First-principles data

Crystal  Symmetry  Case  Functional  Mean atomic volume [Å³ per atom]  experimental value
Ag₂MnInO₄  C2/m  -  MACE-MPA-0 (machine-learned potential)  14.4  -
TiPt₃S₈  P3̄m1  -  r²SCAN+D3(BJ)  18.9  -
Nb₃CrC₄  Pm3̄m  -1% isotropic strain within the (001) plane  PBEsol  10.4  -
Na₂HgSiS₃Se  Cm  -  r²SCAN+D3(BJ)-ATM  22.9  -
BaZn₂Bi₂  Fmmm  -  HSE06  28.6  -
ordered PbSnS₁.₅Se₀.₅  R3̄m  uniaxially strained by -3% along [0001]  MACE-MPA-0 (machine-learned potential)  26.6  -
HgGaBr₄  P1̄  pressurized to 6 GPa  r²SCAN+D3(BJ)  25.2  -
B2 NiMn  -  uniaxially strained by +0.8% along [110]  r2SCAN  12.5  unstrained NiMn (Pm-3m): volume 13.23 Å³/atom (diffraction)